## KPbTa2O6 in Fm-3m, No. 225
DFT-PBEsol results
lowest optical phonon frequency at Γ (imaginary shown as negative): 31.93 cm-1

## In3PAs2 in P-3m1
DFT (r2SCAN) results
GH: 34.65 GPa
Hill-averaged Young's modulus: 90.27 GPa
stiffness matrix element C11: 122.2 GPa
stiffness matrix element C12: 50.44 GPa
stiffness matrix element C13: 57.51 GPa
stiffness matrix element C33: 110.8 GPa

## CI4 in I-42m, No. 121, +0.8% [110] uniaxial strain
r2SCAN+D3(BJ) results
cell volume per atom: 37.6 Å³ per atom

## Fe8Co4PbGe3 in P-43m, No. 215
hybrid DFT (HSE06) results
calculated bandgap: 0.00 eV

## Cd2Be3S3Se2 in Imm2, No. 44
DFT-PBEsol results
remark: doubtful
direction-averaged hole mass mh (harmonic mean): 0.408 m_e

## Ca2CoRh3 in R-3m, No. 166
DFT (LDA) results
DOS within ~0.2 eV of EF: 1.123 states/eV per atom
spin polarization near the Fermi level: -38.24 %
largest on-site spin moment: 1.245 μB

## Nb2TiMo in P4/mmm, No. 123
DFT-PBEsol results
DOS within ~0.2 eV of EF: 1.346 states/eV per atom
mean Fermi speed: 3.986 10⁵ m/s

## Sr5LaN4 in C2/m, No. 12, -0.5% equibiaxial strain in (100)
DFT (r2SCAN) results
unit-cell parameter a: 16.68 angstrom
b: 3.778 angstrom
c: 7.727 angstrom
ρ: 4.392 g cm⁻³
mean NN distance: 2.559 angstrom
minimum distance from Sr to its nearest neighbors: 2.507 angstrom

## Li5IrO4 in C2/m, No. 12
DFT-PBEsol results
remark: doubtful: two programs disagree under PBEsol
largest on-site spin moment: 1.264 μB

## Co4AgIr in P4/mmm, No. 123
optB88-vdW results
remark: doubtful: it includes the strain energy of another functional's geometry
E_f: 0.20 eV per atom

## ZB InP, +2.25% shear deformation between [001] and [110]
hybrid DFT (HSE06) results
calculated Eg^dir: 1.323 eV
direction-averaged hole mass mh (harmonic mean): 0.196 m_e
strain energy Es: 1.644 meV per atom
shearing stress (τ): 1.068 GPa
measured: unstrained InP (F-43m): hole mass = 0.64 m_e; unstrained InP (sphalerite, F-43m): band gap = 1.35 eV (at Γ)

## Hf2TiRu in P4/mmm
OFR2 results
DOS within ~0.2 eV of EF: 1.242 states/eV per atom
mean Fermi speed: 2.950 10⁵ m/s

## NaScAg2Cl6 in R3, No. 146, P = 6 GPa
DFT (r2SCAN) results
remark: doubtful: two programs disagree under PBEsol
direction-averaged hole mass mh (harmonic mean): 4.940 m_e

## beta-TeO3, -0.8% [0001] uniaxial strain
PET-OMAD-S (machine-learned potential) results
cell volume per atom: 12.2 Å³ per atom
measured: unstrained TeO3 (R-3c): volume = 11.27 Å³/atom (diffraction)

## Sr2Al2O5 in P4/mmm, No. 123
DFT (r2SCAN) results
ρ: 4.765 g cm⁻³
mean NN distance: 2.017 angstrom
unit-cell parameter a: 3.748 angstrom
c: 7.669 angstrom
average distance from the Al site to its 5 nearest neighbors: 1.878 angstrom

## SrBaHf2O6 in P4/mmm, No. 123
DFT-PBEsol results
E_f: -3.50 eV per atom